DFT results

Bi at the Sn position (Bi(Sn)) (site 2 of 3) in ordered Sn0.1875Si0.8125 (Pm, #6) (1 out of 6) was studied in r²SCAN, where its substitution energy E_sub equals 1.02 eV.

Ta substituting for Co in Heusler MnCo2Si (Fm-3m) (1 in 16) was studied in HSE06, where its mean density of states in a window of roughly ±0.4 eV centred on EF equals 0.241 states/eV per atom, its M_tot per cell equals 42 μB and its largest single-site spin moment (m_max) equals 3.526 μB.

Within PBEsol, Mn at the Ti position (Mn(Ti)) in TiV2N (P4/nmm, #129) (1 out of 8) is found to have a mean density of states in a window of roughly ±0.4 eV centred on EF of 0.826 states/eV per atom, a degree of spin polarisation around EF of 3.54 %, a M_tot per cell of 1.805 μB and a largest single-site spin moment (m_max) of 2.019 μB.

SrGa2Si2 (P-3m1, #164) was studied in PBEsol (remark: without LO-TO splitting), where its highest Γ-point phonon frequency equals 317 cm^-1.

Within BEEF-vdW, the (100) Mg4LaIr2 surface (P42/mnm, #136) (4.2 Å thin film) is found to have a mean density of states in a window of roughly ±0.2 eV centred on EF of 0.631 states/eV per atom.

Within vdW-DF3-opt1, La at the Ba position (La(Ba)) in BaRh3Ge2 (P6/mmm, #191) (1 out of 6) is found to have a mean density of states in a window of roughly ±0.4 eV centred on EF of 0.357 states/eV per atom.

Within PBEsol, a neutral Al-on-Pt antisite defect (Al(Pt)) (next to 1 Al, 2 Ge, 4 Pt and 4 Sc) in Sc2Pt4AlGe (Amm2, #38) (24-atom cell, μi = μi(pure element)) is found to have a ΔEf of 1.01 eV.

Within r²SCAN, a neutral Ge monovacancy (V(Ge)) in La3Ga3Ge (Imm2, #44) (35-atom simulation cell) is found to have a mean density of states in a window of roughly ±0.4 eV centred on EF of 0.740 states/eV per atom.

Within r²SCAN, In at the Al position (In(Al)) (site 3 of 3) in RuAl6 (Cmcm, #63) (1 out of 24) is found to have a lattice parameter along the a axis of 7.505 Å, a b lattice parameter of 6.574 Å, a c lattice constant of 8.959 Å, an average nearest-neighbor distance at the 11-coordinate dopant site of 2.910 Å and a ΔV/V (per-atom volumes) of 1.708 %.

Within HISS, the (100) TaNb2Ru5 surface (Pbam, #55) (8.1 Å thin film) is found to have a mean density of states in a window of roughly ±0.2 eV centred on EF of 0.413 states/eV per atom.

Within PBEsol, a neutral Zn-on-Cd antisite in CdZn3O4 (R-3m) (32-atom cell) is found to have a computed maximum gap around the Fermi energy of 0.321 eV and a computed E_LUMO − E_HOMO of 0.321 eV. As measured, CdZn3O4 (alloy, P63mc) has a band gap of 2.46 eV (film, near-band-edge luminescence).

Within r²SCAN, the (110) surface of CuInSn (F-43m) (13.4 Å film) is found to have a mean NN distance of 2.698 Å, a z_max − z_min of the slab's atomic positions of 11.40 Å and a closest atom–atom distance of 2.621 Å.

Within PBEsol, Y6Rh4Zn5Au (Amm2) is found to have a heat of formation of -0.60 eV/atom.

the (10-11) La4Ga2Al surface (R-3m, #166) (4.4 Å thin film) was studied in PBEsol, where its γ_surf equals 0.95 J/m^2.

Cr at the Mn position (Cr(Mn)) in BaMnF4 (Cmc21, #36) (1 out of 4) was studied in HSE06 (remark: not the ground state), where its lattice parameter along the a axis equals 4.174 Å, its b lattice parameter equals 15.26 Å, its c lattice constant equals 6.098 Å, its average nearest-neighbor distance at the 6-coordinate dopant site equals 2.131 Å and its ΔV/V (per-atom volumes) equals -0.288 %.

Within MACE-MPA-0 (machine-learned potential), a neutral Al-on-Si antisite defect (Al(Si)) in Ti3Al3Si2C4 (P-3m1, #164) (48-atom cell, μi = μi(pure element)) is found to have a ΔEf of -0.06 eV.

AgZnGa (I4mm) was studied in r2SCAN+rVV10, where its mean density of states in a window of roughly ±0.2 eV centred on EF equals 0.204 states/eV per atom and its Fermi velocity averaged over the Fermi surface equals 13.48 10⁵ m/s.

ordered Cs0.75Rb0.25F2 (Immm, #71) was studied in BEEF-vdW (remark: doubtful: it includes the strain energy of another functional's geometry), where its ΔE_mix vs. I4/mmm CsF2 and I4/mmm RbF2 equals 3.781 meV atom⁻¹.

In substituting for Mg in Mg2Sn2P3As (C2) (1 in 12) was studied in HSE06 (remark: doubtful), where its substitution energy E_sub equals 1.61 eV.

Mg5Pt6Al (Immm, #71) was studied in SevenNet-0 (machine-learned potential), where its Hill shear modulus equals 26.53 GPa, its Hill-averaged Young's modulus equals 74.46 GPa, its Hill-averaged Poisson ratio equals 0.404, its longitudinal wave velocity of the polycrystalline aggregate equals 3.755 km/s, its transverse acoustic velocity vT in polycrystalline form equals 1.510 km/s and its Debye temperature from elastic constants equals 203.4 K.

A neutral Ti-on-Mo antisite (site 1 of 3) in Zr2TiMo3N6 (P312) (36-atom cell) was studied in r²SCAN, where its mean outward displacement of first-shell atoms from the defect site equals -0.042 Å and its maximum host-atom displacement Δr_max equals 0.070 Å.

Within HSE06, Fe at the Co position (Fe(Co)) in HfIrCoIn (F-43m, #216) (1 out of 8) (remark: doubtful) is found to have a substitution energy E_sub of 1.17 eV.

Within MACE-MPA-0 (machine-learned potential), ordered Hf1.5Zr1.5O (P1, #1) is found to have a transverse acoustic velocity vT in polycrystalline form of 2.418 km/s and a Debye temperature from elastic constants of 309.6 K.

A neutral Cu monovacancy (V(Cu)) (site 3 of 6) in Ag2Cu3In (P3m1, #156) (48-atom cell, μi = μi(pure element)) was studied in HSE06 (remark: doubtful: it includes the strain energy of another functional's geometry), where its ΔEf equals 0.78 eV.

Within r²SCAN, Ga substituting for Pt in L10 NiPt (P4/mmm) (1 in 16) is found to have a mean density of states in a window of roughly ±0.4 eV centred on EF of 0.931 states/eV per atom, a degree of spin polarisation around EF of -56.19 %, a M_tot per cell of 19.2 μB and a largest single-site spin moment (m_max) of 0.961 μB.

RbK4CuSb2 (R-3m) was studied in SCAN+rVV10, where its harmonic average of the effective mass of holes over crystal directions equals 0.919 m₀.

A (001) thin film of Pt3AgCu8 (t_film ≈ 13 Å, surface ∥ parent {111}_cubic, outermost Cu → Ir) was studied in PBEsol (remark: doubtful: the cells may differ in a second way, such as a distortion that only some of them made, so their differences needn't come from the stated change), where its electron work function equals 5.65 eV.

Y4BiP3S4 (I-42m, #121) was studied in HSE06 (remark: doubtful: the cell and its end members may not have kept one structure), where its ΔE_mix vs. P4/nmm YBiS and P4/nmm YPS equals 7.549 meV atom⁻¹.

Within PBEsol, a neutral La-on-In antisite defect (La(In)) in SrLaIn (P63/mmc, #194) (36-atom simulation cell) is found to have a computed E_LUMO − E_HOMO of 0.000 eV.

A neutral Cu vacancy in CoCuSnBi (P3m1) (36-atom cell, from the pure elements) was studied in HSE06 (remark: doubtful: it includes the strain energy of another functional's geometry), where its ΔEf equals 0.57 eV.

Within HSE06, Sc2Mn3Zn2Cd2 (Fmm2, #42) is found to have a cell volume per atom of 15.9 Å^3/atom.

FrAgSnCl5F (P1, #1) was studied in HISS, where its conduction-band effective mass equals 0.73 m₀.